DFT results

HfO2 (P42/nmc), +2% uniaxial strain along [001] by DFT-LDA (remark: without LO-TO splitting) => highest-frequency Γ mode without LO–TO splitting 688 cm-1; vs experimental value: unstrained HfO2 (P21/c): highest zone-centre phonon = 773 cm⁻¹ (Raman scattering)
AlAuAsBr (R3m, no. 160) by GGA-PBE (remark: without LO-TO splitting) => highest-frequency Γ mode without LO–TO splitting 364 cm-1
LaOBiS2 (P4/nmm), +1.5% uniaxial strain along [110] by vdW-DF-cx (remark: without LO-TO splitting) => highest-frequency Γ mode without LO–TO splitting 491 cm-1
Pb2HfTiO6 (P4mm) by GGA-PBEsol (remark: without LO-TO splitting) => highest-frequency Γ mode without LO–TO splitting 778 cm-1
rock-salt calcium selenide by GGA-PBEsol (remark: without LO-TO splitting) => highest-frequency Γ mode without LO–TO splitting 182 cm-1; vs experimental value: highest zone-centre phonon = 168 cm⁻¹ (single crystal, infrared reflection)
CdPb3SeTe3 (Pmmm, no. 47), -2.4% [010] uniaxial strain by PET-OMat-S (machine-learned potential) (remark: without LO-TO splitting) => highest-frequency Γ mode without LO–TO splitting 118 cm-1
Pb2SnTiO6 (P4/mmm) by SevenNet-0+D3(BJ) (machine-learned potential) (remark: without LO-TO splitting) => highest-frequency Γ mode without LO–TO splitting 742 cm-1
TaMoRuCo (Pmmm) by PET-OMat-S (machine-learned potential) (remark: without LO-TO splitting) => highest-frequency Γ mode without LO–TO splitting 233 cm-1
HgCd3S2Se2 (Pmm2, no. 25) by GGA-PBEsol (remark: without LO-TO splitting) => highest-frequency Γ mode without LO–TO splitting 270 cm-1
TiSiC2 (P3m1, no. 156) by PET-MAD-S 1.6 (machine-learned potential) (remark: without LO-TO splitting) => highest-frequency Γ mode without LO–TO splitting 870 cm-1
bismuth(III) sulfide (R-3m, no. 166), (0001)-plane biaxial strain: -0.75% by rev-vdW-DF2 (remark: without LO-TO splitting) => highest-frequency Γ mode without LO–TO splitting 263 cm-1
R8 silicon, at 2.5 GPa by SCC-DFTB (tight binding) (remark: without LO-TO splitting) => highest-frequency Γ mode without LO–TO splitting 494 cm-1; vs experimental value: Si (diamond, Fd-3m) at ambient pressure: highest zone-centre phonon = 521 cm⁻¹ (Raman scattering)